Within HSE06, GaO₈SbZr₂ in Immm, orthorhombic is found to have a calculated minimum vertical gap between the valence and conduction bands of 3.62 eV.

Within HSE06, BeLi₂S₄Si in I-4, tetragonal is found to have a calculated minimum vertical gap between the valence and conduction bands of 4.24 eV, a density of 2.10 g/cm3 and a signed distance to the hull of all other phases (positive above) of -9 meV/atom.

Within HSE06, palladium platinum sulfide (Pd₂PtS₃) in P4₂/mmc, tetragonal is found to have a calculated minimum vertical gap between the valence and conduction bands of 1.07 eV.

Within HSE06, scandium titanium oxide (Sc₂Ti₃O₉) in Cmc2₁, orthorhombic is found to have a calculated minimum vertical gap between the valence and conduction bands of 4.45 eV.

thallium barium tin selenide (Tl₂BaSnSe₄) in P-42₁c, tetragonal was studied in r²SCAN+rVV10, where its calculated minimum vertical gap between the valence and conduction bands equals 1.22 eV.

lanthanum aluminum nitride (LaAlN₂) in P2₁2₁2₁, orthorhombic was studied in PBEsol, where its calculated minimum vertical gap between the valence and conduction bands equals 2.20 eV and its calculated E_gap with SO coupling equals 2.19 eV.

K2MgS2 in Ibam was studied in HSE06, where its calculated minimum vertical gap between the valence and conduction bands equals 4.12 eV, its density equals 1.99 g/cm3 and its signed distance to the hull of all other phases (positive above) equals -36 meV/atom.

Within r2SCAN, xenotime O₄PY is found to have a calculated minimum vertical gap between the valence and conduction bands of 6.79 eV. When O4PY (I41/amd) is measured, the optical gap is 8.55 eV (powder, 7 K, exciton peak in VUV luminescence excitation spectrum).